DFT results

La2Y3LuO9 (space group Cm, #8), -1% biaxial strain in the (100) plane by SevenNet-0 (machine-learned potential) → volume 14.7 Å3/atom
BeCd4Zn3Te8 (space group Pm, #6), -1% biaxial strain in the (100) plane by LDA → volume 28.7 Å3/atom
TiNb5N6 (space group R32, #155) by PET-MAD-S 1.6 (machine-learned potential) → volume 10.5 Å3/atom
zinc-blende GaP by GFN1-xTB (tight binding) → volume 22.5 Å3/atom [lab value: volume 20.24 Å³/atom (diffraction)]
CuAsO2 (space group P3m1, #156), at 4 GPa by PET-OMAD-S (machine-learned potential) → volume 12.7 Å3/atom
BeSnCTe (space group I2_12_12_1, #24), at 1.5 GPa by PBEsol → volume 18.7 Å3/atom
AuInI4 (space group P-3m1) by LDA → volume 31.7 Å3/atom
Cd6S5Se (space group Cm, #8), +2% biaxial strain in the (001) plane by MACE-MPA-0 (machine-learned potential) → volume 27.3 Å3/atom
Ti6CN5 (space group P2/m, #10) by PBEsol → volume 9.4 Å3/atom
NaLiNb2O6 (space group R3), +1% biaxial strain in the (10-10) plane by PET-OMAD-S (machine-learned potential) → volume 11.5 Å3/atom
Ru3Ge2 (space group P-6m2, #187) by PBEsol → volume 15.3 Å3/atom
Hf4Ni7Ge6 (space group Im-3m, #229) by SevenNet-0 (machine-learned potential) → volume 14.4 Å3/atom